{"formula": "NaBeP", "sg": "P-6m2, No. 187", "xc": "HLE17", "CBM effective mass [m0]": 0.44}
{"formula": "face-centered cubic palladium", "case": "under biaxial strain of -0.8% in the (110) plane", "xc": "GFN1-xTB (tight binding)", "cell volume per atom [Å3/atom]": 15.8, "experiment": "unstrained Pd (Fm-3m): volume 14.71 Å³/atom (diffraction)"}
{"formula": "HfTi3Mo2Pt2", "sg": "I4mm, No. 107", "xc": "DFT-HSE06", "D(E) averaged from about 0.2 eV below to about 0.2 eV above EF [states/eV per atom]": 0.502}
{"formula": "Ti6Al3C2N", "sg": "Cm, No. 8", "case": "under biaxial strain of +2.4% in the (010) plane", "xc": "DFT-r2SCAN", "unit-cell parameter a [angstrom]": 5.366, "lattice constant b [angstrom]": 8.991, "cell parameter along the c axis [angstrom]": 7.242, "crystallographic density Dx [g/cm3]": 3.984, "⟨dNN⟩ [angstrom]": 2.297, "shortest center-to-vertex distance in the C coordination polyhedron [angstrom]": 2.093}
{"formula": "Cd5SSe2Te2", "sg": "R3m, No. 160", "xc": "AM05", "D(E) averaged from about 0.2 eV below to about 0.2 eV above EF [states/eV per atom]": 0.242}
{"formula": "Zr4Al3", "sg": "P6/mmm, No. 191", "xc": "DFT-PBEsol", "D(E) averaged from about 0.2 eV below to about 0.2 eV above EF [states/eV per atom]": 0.591}
{"formula": "Co3IrSb4Te4", "sg": "R3, No. 146", "xc": "DFT-HSE06", "heat of formation [eV atom⁻¹]": -0.29}
{"formula": "La2SrIn", "sg": "P4/mmm, No. 123", "xc": "DFT-r2SCAN", "out-of-plane (c-axis) ρλ product [10⁻¹⁶ Ω m²]": 58.61}